Calculated properties

NaHf2NS2 [P-3m1], (01-12) surface by DFT (r2SCAN) -> E_surf 0.7 J/m²
NaLiRh5CuAu4In20(100) surface [Cm] by DFT (r2SCAN) (remark: on the NaCuAuIn2 side of (100), C next to Cu, O to In and Na) -> r²SCAN co-adsorption energy of adjacent CO2 fragments 0.16 eV
titanium ruthenium tin germanide (Ti2Ru4SnGe) [I41/amd] by r2SCAN+rVV10 -> volume 14 Å³/atom
gamma-InSe by r2SCAN+rVV10 -> E_f -0.7 eV per atom [experiment: formation enthalpy -118 kJ/mol (rhombohedral, 298 K)]
Bi2Ge3Se6 [P21/m] by r2SCAN+D4 -> magnetic moment 0.0 μB per atom
Be4ScTe6 [P-3m1], (01-13) surface by DFT (r2SCAN) -> E_surf 0.3 J/m²
Sb32O47Se [P1] by r2SCANh -> mass density 5.54 g/cm³, E_compound − E_competing phases 30 meV atom⁻¹
nickel aluminum germanide (Ni5Al4Ge2) [P-3m1], (0001) facet, non-spin-polarized by DFT (r2SCAN) -> work function φ 5.1 eV
CeNi16Si7O32 [P-43m] by r2SCAN+U -> computed E_gap 1.8 eV
Ti-Cr-Tc compound Ti3Cr2Tc2 [R-3m] by DFT (r2SCAN) -> magnetic moment 0.0 μB per atom
TaO2F [P3121] by DFT (r2SCAN) -> elongation ratio of the Wulff shape 1.14, ECS flatness 1, area fraction of the dominant facet family in the Wulff shape 51 %, mean surface energy of the equilibrium morphology 0.97 J/m², 5 nm particle formation energy -3.165 eV per atom, Wulff crystal sphericity 0.92
potassium barium copper sulfide (KBa3Cu8S8) [Pm], (201) facet by the study of adsorption in HSE06+D4 (starting from r2SCAN's structures) -> adsorption energy of hydrogen from HSE06 with the D4 dispersion correction -0.51 eV, energy of adsorption of CH3 from the D4-corrected HSE06 hybrid functional 0.25 eV, HSE06+D4 adsorption energy difference ΔE_H* − ΔE_CH3* -0.76 eV
CaAg2GeS4 [I-42m] by hybrid DFT (HSE06) -> computed direct band gap 2.53 eV
orthorhombic HoAlO3 by DFT (r2SCAN) -> E_f -3.7 eV per atom
Sc4Os7Ge6 [Im-3m] by DFT (r2SCAN) -> volume 16 Å³/atom
UB2 [P6/mmm] by DFT (r2SCAN) -> modulus of elasticity in shear 214 GPa, Young's modulus (Y) 476 GPa [experiment: shear modulus 145.5 GPa (polycrystal, resonant ultrasound), Young's modulus 316.3 GPa (polycrystal, resonant ultrasound)]
Si2(CN2)3 [R-3c] by a calculation of effective masses (r2SCAN on HSE06's structure, without spin-orbit coupling) -> splitting between the top two valence bands at the VBM 0.53 eV
Se4S [P3221] by G0W0 with spin-orbit coupling -> computed E_gap 2.4 eV
LiAl2SiB3O10 [P-1] by DFT (r2SCAN) -> E_f -2.8 eV per atom
Ti-Ni compound Ti3Ni [Pm-3n] by DFT (r2SCAN) (remark: the magnetic order is undecided) -> magnetic moment 0.0 μB per atom
Ti-Co-Ga compound Ti4CoGa [P4/mcc], non-spin-polarized by DFT (r2SCAN) -> bulk elastic modulus 131 GPa
Sr6Cd2As2Te5 [R-3m] by r2SCAN+rVV10 -> bulk elastic modulus 41 GPa
BiSbO2S [P21/m] by r2SCAN+D4 -> magnetic moment 0.0 μB per atom
Pd-Au compound Pd3Au7 [P3] by DFT (r2SCAN) -> volume 17 Å³/atom